{"compound": "Ag₂Pd₃", "space_group": "P4/mmm", "method": "PET-OMat-S (machine-learned potential)", "volume per atom [Å^3/atom]": 16}
{"compound": "HfLaNO₂", "space_group": "Pmma", "system": "2.5 GPa", "method": "PBEsol", "volume per atom [Å^3/atom]": 14}
{"compound": "Tl2AsBi", "space_group": "I-42d", "method": "PBEsol", "volume per atom [Å^3/atom]": 35}
{"compound": "TiPt", "space_group": "P2₁3", "method": "r²SCAN", "volume per atom [Å^3/atom]": 16, "experiment": "TiPt (Pm-3m): volume 16.26 Å³/atom (diffraction)"}
{"compound": "Co5Ge", "space_group": "Cmmm", "method": "MACE-MPA-0 (machine-learned potential)", "volume per atom [Å^3/atom]": 11}
{"compound": "VCoO₃F", "space_group": "Cmc2₁", "method": "PBE+U", "volume per atom [Å^3/atom]": 11}
{"compound": "HfSnPt2Se8", "space_group": "P2/m", "system": "+0.75% biaxial strain in the (001) plane", "method": "rev-vdW-DF2", "volume per atom [Å^3/atom]": 24}
{"compound": "ZnPb₃Se₃Te", "space_group": "Pm", "method": "r²SCAN", "volume per atom [Å^3/atom]": 35}
{"compound": "Cd₃Hg₂Te₅", "space_group": "R3m", "method": "PET-OMAD-S (machine-learned potential)", "volume per atom [Å^3/atom]": 34}
{"compound": "SnSi6CGe6", "space_group": "Cm", "method": "r²SCAN", "volume per atom [Å^3/atom]": 20}
{"compound": "Sn₂MgPbTe₄", "space_group": "Cmmm", "method": "PBEsol", "volume per atom [Å^3/atom]": 30}
{"compound": "MgGa6Al", "space_group": "P4/mmm", "system": "at 5 GPa", "method": "r²SCAN", "volume per atom [Å^3/atom]": 16}
{"compound": "wurtzite ZnTe", "space_group": "P63mc", "system": "+2% uniaxial strain along [11-20]", "method": "Stillinger-Weber (force field)", "volume per atom [Å^3/atom]": 29, "experiment": "unstrained ZnTe (P63mc): volume 27.59 Å³/atom (diffraction)"}
{"compound": "AlCuMg₂S₄", "space_group": "I4̄2m", "method": "PBEsol", "volume per atom [Å^3/atom]": 20}
{"compound": "CrCuCl₃Br", "space_group": "P1", "method": "PET-OMat-S (machine-learned potential)", "remark": "not the ground state", "volume per atom [Å^3/atom]": 29}
{"compound": "Ir₂FeHf₃", "space_group": "P4/mmm", "system": "ε_biax = -2.4% in the (001) plane", "method": "r²SCAN", "volume per atom [Å^3/atom]": 16}
{"compound": "Ni₇Ge₂Si₂", "space_group": "P3m1", "method": "PBEsol", "volume per atom [Å^3/atom]": 12}
{"compound": "C₆H₁₄S₅", "space_group": "C2", "system": "3 GPa", "method": "HSE06+D3", "volume per atom [Å^3/atom]": 10}
{"compound": "NiRhVTi₅", "space_group": "Pmm2", "method": "HSE06", "volume per atom [Å^3/atom]": 15}
{"compound": "Ni₃Pd₂PtCo₄", "space_group": "P4mm", "method": "EAM (force field)", "volume per atom [Å^3/atom]": 12}
{"compound": "AlScGa₄Y₂N₈", "space_group": "Amm2", "system": "uniaxially strained by -2% along [001]", "method": "PBEsol", "volume per atom [Å^3/atom]": 13}
{"compound": "C3S", "space_group": "I4/mcm", "method": "PBEsol", "volume per atom [Å^3/atom]": 12, "experiment": "Ca3SiO5 (Cm): volume 13.36 Å³/atom (diffraction)"}
{"compound": "Al3S2", "space_group": "R-3m", "method": "HSE06", "volume per atom [Å^3/atom]": 17}
{"compound": "AuAlB₄", "space_group": "P6/mmm", "system": "3 GPa", "method": "r²SCAN", "volume per atom [Å^3/atom]": 9}